Simulation summary

## columbite TiO₂, +2.4% uniaxial strain along [010]
PBEsol+U results
volume: 10.5 Å³/atom
lab value: unstrained TiO2 (P42/mnm): volume = 10.39 Å³/atom (diffraction)

## Cs2RbMg3H9 in R-3m, -3% uniaxial strain along [11-20]
HSE06 results
volume: 15.9 Å³/atom

## Cs3NaMoWO8 in P3m1
PET-OMat-S (machine-learned potential) results
volume: 21.8 Å³/atom

## InGaY₄Sb₆ in Cm, no. 8
MACE-MPA-0 (machine-learned potential) results
volume: 35.6 Å³/atom

## Pb₄SnTe₅ in R3̄m, no. 166
HSE06 results
volume: 34.1 Å³/atom

## Hf₃Co₄Zn in R3̄m, no. 166
HSE06 results
remark: doubtful
volume: 15.6 Å³/atom

## Mg2CdHg2Te5 in R3m
PBEsol results
volume: 34.0 Å³/atom

## MgV₂O₆ in C2/m, no. 12
HSE06 results
volume: 13.2 Å³/atom
lab value: volume = 11.28 Å³/atom (diffraction)

## MoVS₂Se₂ in P3m1, no. 156
BEEF-vdW results
volume: 20.7 Å³/atom

## VIr in C2/m
PBEsol results
volume: 13.4 Å³/atom
lab value: VIr (P4/mmm): volume = 14.00 Å³/atom (diffraction)

## Cr₂InB₂ in Cmmm, no. 65, +4.5% uniaxial strain along [010]
HSE06 results
volume: 10.8 Å³/atom

## MgCN₂ in R3̄m, no. 166
LDA results
volume: 10.4 Å³/atom